| Compound | Symmetry | Case | Method | Remark | Result | lab value |
|---|---|---|---|---|---|---|
| Cu2GeSn3O6 | #8 | - | HSE | - | calculated min. direct gap 1.412 eV | - |
| PNO2F6 | #12 | P = 0.5 GPa | HSE06+D3 | - | longest O–X distance (X = first-shell neighbor) 1.122 Å; volumetric strain -2.553 % | - |
| Ti3Cu2AgS8 | #166 | - | r2SCAN+SOC | - | calculated VBM–CBM gap 0.00 eV | - |
| Mg2SiGe2 | #160 | - | LDA | - | density of states within about 0.2 eV of the Fermi energy 0.354 states/eV per atom | - |
| MoPtGa | Cmmm | - | OFR2 | - | density of states within about 0.2 eV of the Fermi energy 0.564 states/eV per atom | - |
| delafossite copper gallium oxide | #166 | -0.75% axial strain in the [11-20] direction | HSE | - | calculated min. direct gap 3.799 eV; strain energy per atom 0.497 meV atom⁻¹; axial stress under uniaxial loading (tensile positive) -1.634 GPa | unstrained CuGaO2 (Pna21): band gap = 1.47 eV (powder, diffuse reflectance absorption edge) |
| MgZrIrCo | #129 | - | GGA-PBEsol | - | density of states within about 0.4 eV of the Fermi energy 0.434 states/eV per atom; spin polarisation of the electronic states near the Fermi level -0.97 %; maximum spin magnetic moment on a single atom 0.526 μ_B | - |
| CdHg3MgTe5 | #160 | P = 3 GPa | TASK | - | calculated min. direct gap 0.569 eV | - |
| Fe7InCN | P4/nmm | - | HISS | doubtful: it includes the strain energy of another functional's geometry | total energy with respect to the F-43m-ordered phase -20.82 meV atom⁻¹ | - |
| magnesium tetraboride | #62 | - | PBEsol+D3 | - | calculated VBM–CBM gap 0.33 eV | - |
| MnFe5CoNi | Immm | +1.5% biaxial strain in the (001) plane | GGA-PBEsol | - | density of states within about 0.2 eV of the Fermi energy 1.157 states/eV per atom; spin polarisation of the electronic states near the Fermi level -6.76 %; maximum spin magnetic moment on a single atom 2.433 μ_B; average of the two in-plane principal stresses (tension taken as positive) 3.442 GPa | - |
| V12GeAs3 | #202 | - | r²SCAN | - | calculated VBM–CBM gap 0.00 eV | - |
| AgZnBi | C2/m | - | HISS | - | density of states within about 0.2 eV of the Fermi energy 0.222 states/eV per atom | - |
| Ba2AlSnP | #11 | - | PET-OMat-S (machine-learned potential) | - | heat of formation -0.75 eV/atom | - |
| CoCu2Al4 | R-3m | - | EAM (force field) | doubtful: it relaxed to a cell whose proportions differ from the given one's by over 8% | minimum optical phonon frequency ω_min at the Γ point (imaginary modes negative) 49.69 cm⁻¹ | - |
| FrCu3S2 | #164 | - | r²SCAN | - | elastic-constant Debye temperature TD 145.9 K | - |